With DFT (r2SCAN), we obtain for trigonal YTh2CN2 in P-3m1, No. 164 a cell volume per atom of 17.2 Å³/atom.
Calculations on Pd5Au4Al in Cmmm with DFT (PBEsol) yield a cell volume per atom of 15.4 Å³/atom.
Calculations on tetragonal Ti4O4N in I4/m, No. 87 with DFT (r2SCAN) yield a cell volume per atom of 10.1 Å³/atom.
With DFT (r2SCAN), we obtain for orthorhombic intermetallic ThCuAu8 in Cmcm, No. 63 a cell volume per atom of 18.5 Å³/atom.
With r2SCAN+rVV10, we obtain for orthorhombic zinc gold fluoride (ZnAuF7) in Pmma, No. 51 a cell volume per atom of 13.9 Å³/atom.
Calculations on orthorhombic strontium titanium oxide (SrTi2O5) in Pbam, No. 55 with DFT (r2SCAN) yield a cell volume per atom of 12.5 Å³/atom. In the lab, SrTi2O5 (Cmm2) shows a volume of 24.65 Å³/atom (diffraction).
Calculations on monoclinic gallium tin iodide (GaSnI4) in C2/m, No. 12 with DFT (r2SCAN) yield a cell volume per atom of 43.5 Å³/atom.
With r2SCAN+rVV10, we obtain for monoclinic Cu2SiTe3 in Cc, No. 9 a cell volume per atom of 25.6 Å³/atom.
With r2SCAN+rVV10, we obtain for monoclinic TiSeS in P21/m, No. 11 a cell volume per atom of 20.8 Å³/atom.
Calculations on NiPt7 in Fm-3m with DFT (r2SCAN) yield a cell volume per atom of 14.9 Å³/atom.
Calculations on rhombohedral MoB6O12 in R-3, No. 148 with r2SCAN+rVV10 yield a cell volume per atom of 10.3 Å³/atom.
Calculations on orthorhombic calcium ruthenium germanide (CaRu2Ge2) in Fddd, No. 70 with DFT (r2SCAN) yield a cell volume per atom of 19.5 Å³/atom.
Calculations on La3NbO7 in Pnma with DFT (r2SCAN) yield a cell volume per atom of 15.1 Å³/atom. Experimentally, La3NbO7 (Pnma) has a volume of 14.94 Å³/atom (diffraction).
Calculations on LiCaZnSiC6 in P-3m1 with DFT (r2SCAN) yield a cell volume per atom of 12.1 Å³/atom.
Calculations on trigonal Dy2O2S in P-3m1, No. 164 with DFT (r2SCAN) yield a cell volume per atom of 16.3 Å³/atom.
With r2SCAN+rVV10, we obtain for tetragonal calcium palladium arsenide (CaPdAs) in I41md, No. 109 a cell volume per atom of 21.1 Å³/atom.
Calculations on triclinic lead vanadium oxide (PbV2O7) in P-1, No. 2 with r2SCAN+U yield a cell volume per atom of 17.2 Å³/atom.
Calculations on Sc3SbO7 in C2221 with DFT (r2SCAN) yield a cell volume per atom of 11.5 Å³/atom.
With DFT (r2SCAN), we obtain for monoclinic silver magnesium cadmium telluride (AgMg8Cd7Te16) in Pm, No. 6 a cell volume per atom of 34.3 Å³/atom.
With DFT (r2SCAN), we obtain for ZrPtAu in P-4m2 a cell volume per atom of 18.0 Å³/atom.
With DFT (r2SCAN), we obtain for orthorhombic BiSbO3 in P21212, No. 18 a cell volume per atom of 17.6 Å³/atom.
Calculations on rhombohedral mercury zirconium nitride (HgZr4N3) in R-3m, No. 166 with DFT (r2SCAN) yield a cell volume per atom of 14.6 Å³/atom.
Calculations on tetragonal mercury zinc tin phosphide (HgZnSn2P4) in I-42m, No. 121 with hybrid DFT (HSE06) yield a cell volume per atom of 23.9 Å³/atom.
Calculations on tetragonal KCa2Y2ZrSb2Te2Br in P4/nmm, No. 129 with DFT (LDA) yield a cell volume per atom of 28.1 Å³/atom.